| Formula | Symmetry | System | Theory | Computed band gap [eV] | experiment |
|---|---|---|---|---|---|
| Al2InN3 | P-3m1 | - | GGA-PBE | 2.3 | - |
| Nb2MgO6 | P42/mnm | - | LAK | 2.6 | Nb2MgO6 (Pbcn): optical gap = 4.2 eV (single crystal, 15 K, optical absorption edge) |
| Zn2SeTe | P3m1 | - | HSE06@PBE | 1.4 | ZnSe0.5Te0.5 (alloy, F-43m): band gap = 2.3 eV |
| TiPb2S6 | P-3m1 | +1.5% biaxial strain in the (0001) plane | LDA | 0.0 | - |
| Al8As7Sb | Pm | -2.4% strain applied along the [010] axis | HSEsol | 1.6 | - |
| TaNb3O8 | C222 | biaxially strained by +1% in the (100) plane | GGA-PBEsol | 0.0 | - |
| Pd3Mg2O8 | P63mc | - | HSE | 2.5 | - |
| Sn3N4 | P31c | - | GGA-PBE | 0.3 | Sn3N4 (γ, spinel, Fd-3m): band gap = 1.6 eV (direct, approximate) |
| Ge4Si | Imma | (001) plane strained biaxially by +3%, remaining dimensions unchanged | GGA-PBE | 0.0 | unstrained Ge0.8Si0.2 (diamond, random alloy, Fd-3m): band gap = 0.85 eV (300 K) |
| GaNi2Ru | Fm-3m | P = 4 GPa | GGA-PBEsol | 0.0 | - |
| NbZrHf2O8 | Pmm2 | biaxially strained by -0.8% in the (001) plane | GGA-PBE | 0.0 | - |
| Hg2Cs2Sb2SeS5 | Cm | - | HSE06@PBE | 1.8 | - |
| Ba2LaTaO6 | R-3 | +2% biaxial strain in the (0001) plane | HSE06@PBE | 5.1 | - |
| SrPbO2 | P4/mmm | - | r2SCAN0 | 1.6 | - |
| BaCaZr2O6 | P4/mmm | - | HSE06@PBE | 5.1 | - |
| ScInO3 | P63/mmc | - | r²SCAN | 3.0 | - |
| ZnCd4S3Se2 | R3m | biaxially strained by +1.6% in the (0001) plane | r²SCAN | 1.1 | - |
| SnGeS2Se2 | Pm | +0.8% strain applied along the [001] axis | B3LYP | 1.3 | - |
| NbTaO5 | Pm | - | HSE | 3.2 | - |
| WS2 | P63/mmc | P = 3 GPa | GW (G₀W₀@PBE) | 1.2 | WS2 (2H, P63/mmc) at ambient pressure: band gap = 1.4 eV (bulk, indirect) |
| InGaO3 | Cm | - | GGA-PBE | 1.0 | InGaO3 (β-Ga2O3 type, C2/m): band gap = 3.3 eV (approximate) |
| Al2AsSb | P3m1 | -1% uniaxial strain along [1-100] | PBEsol0 | 1.7 | - |
| MnMgF4 | Cmmm | +3% strain applied along the [010] axis | LAK | 3.2 | - |
| Al2NiRu | P4/mmm | - | PW91 | 0.0 | - |